{"formula": "Fe2LaO6Sr", "sg": "R32, No. 155", "xc": "HSE06 hybrid DFT", "maximum local spin moment [Bohr magnetons]": 3.722}
{"formula": "CuMn3O16P4", "sg": "Pm, No. 6", "xc": "PBE+U", "maximum local spin moment [Bohr magnetons]": 3.910}
{"formula": "siderite (CFeO3)", "sg": "R-3c, No. 167", "xc": "HSE06 hybrid DFT", "maximum local spin moment [Bohr magnetons]": 3.705, "experiment": "ordered moment = 5 μB (calcite type, for Fe, neutron diffraction)"}
{"formula": "CFe2NbTa3", "sg": "Fd-3m, No. 227", "xc": "DFT (PBE)", "maximum local spin moment [Bohr magnetons]": 1.620}
{"formula": "K3FeTi7O17", "sg": "Cm", "xc": "r2SCAN meta-GGA", "maximum local spin moment [Bohr magnetons]": 4.120}
{"formula": "TiVO4", "sg": "I41md", "xc": "HSE06 hybrid DFT", "maximum local spin moment [Bohr magnetons]": 0.790}
{"formula": "Li2Mn3O8Rh", "sg": "R-3m, No. 166", "xc": "r2SCAN meta-GGA", "maximum local spin moment [Bohr magnetons]": 3.310}
{"formula": "HfMnO6Sr2", "sg": "P4/mmm, No. 123", "case": "initial symmetry P4/mmm", "xc": "DFT-LDA", "remark": "not the ground state", "maximum local spin moment [Bohr magnetons]": 2.344}
{"formula": "GdPt2Sn2Y", "sg": "R3m, No. 160", "case": "lattice fixed to that of GdYPt2Bi2", "xc": "LAK", "maximum local spin moment [Bohr magnetons]": 6.908}
{"formula": "MnBi2Te4", "sg": "R-3m", "case": "-4.5% uniaxial strain along [11-20]", "xc": "DFT-LDA", "maximum local spin moment [Bohr magnetons]": 4.144, "strain energy per atom [meV/atom]": 11.63, "longitudinal stress in uniaxial tension (+) or compression (−) [GPa]": -2.813, "experiment": "unstrained MnBi2Te4 (R-3m): ordered moment = 4.04 μB (for Mn, 10 K, neutron powder diffraction)"}
{"formula": "Br2Cr", "sg": "C2/m, No. 12", "case": "pressure: 3 GPa", "xc": "HSE06 hybrid DFT", "remark": "not the ground state", "maximum local spin moment [Bohr magnetons]": 3.567}
{"formula": "NiO2Zn", "sg": "R-3m, No. 166", "xc": "DFT (PBEsol)", "maximum local spin moment [Bohr magnetons]": 1.520}
{"formula": "ordered Rb0.5Na3.5MnO3", "sg": "C2/m, No. 12", "xc": "PBE+U", "maximum local spin moment [Bohr magnetons]": 4.440}
{"formula": "Mn6Sn6Y", "sg": "P6/mmm, No. 191", "case": "lattice fixed to that of ZrMn6Sn6", "xc": "r2SCAN meta-GGA", "maximum local spin moment [Bohr magnetons]": 2.619, "experiment": "unstrained Mn6Sn6Y (P6/mmm): ordered moment = 2.15 μB (powder, for Mn, 2 K, neutron diffraction)"}
{"formula": "Co2FeNi", "sg": "Pmm2, No. 25", "xc": "DFT (PBE)", "remark": "doubtful", "maximum local spin moment [Bohr magnetons]": 2.654}
{"formula": "MgMnTe2", "sg": "P3m1, No. 156", "xc": "DFT-LDA", "remark": "not the ground state", "maximum local spin moment [Bohr magnetons]": 4.424}